Simulation summary

DFT-PBE predicts that SrCaTi2O6 (#225) has a volume of 12 Å³ per atom.
DFT-PBE gives CdZnTe2 (P3m1) a volume of 33 Å³ per atom.
DFT (LDA) predicts that Na2Ta2S5O (#139) has a volume of 19 Å³ per atom.
EAM (force field) gives CsCl-type CoAl a volume of 13 Å³ per atom.
SevenNet-l3i5 (machine-learned potential) gives beta-Ge3N4 (P63/m) a volume of 13 Å³ per atom.
DFT-PBE gives cubic SbNa3 (Fm-3m) a volume of 27 Å³ per atom. Experimentally, SbNa3 (P63/mmc) has a volume of 29.48 Å³/atom (diffraction).
PET-OMat-S (machine-learned potential) gives MgZn4SeTe4 (#44) a volume of 29 Å³ per atom.
MACE-MPA-0+D3(BJ) (machine-learned potential) gives YScAl2O6 (#146) a volume of 11 Å³ per atom.